DFT results

HSE06 predicts that a neutral Mn vacancy (site 2 of 2) in MnBi2Te4 (P-1) (28-atom cell) (remark: not the ground state) has a computed largest eigenvalue gap in the neighborhood of the Fermi level of 0.691 eV, a computed energy gap between occupied and unoccupied states of 0.000 eV, a net spin magnetization integrated over the cell of 13 Bohr magnetons and a largest on-site spin moment of 4.461 Bohr magnetons. In the lab, undoped MnBi2Te4 (R-3m) shows a band gap of 0.17 eV (single crystal, 30 K, infrared interband onset).
r²SCAN gives a neutral Y vacancy (V_{Y}) in Y2CoNiB2N2 (P-4m2) (32-atom cell) a density of electronic states g(E) within roughly 0.4 eV on either side of the Fermi level of 0.211 states/eV per atom.
r²SCAN predicts that Ca8Bi5S (I-4) has a lattice parameter along the a axis of 9.446 angstrom and a c-axis length of 9.697 angstrom.
BEEF-vdW predicts that Ga substituting for Sn in AgSn2 (I4/mmm) (1 in 18) (remark: doubtful: it includes the strain energy of another functional's geometry) has a substitution energy of 0.10 eV.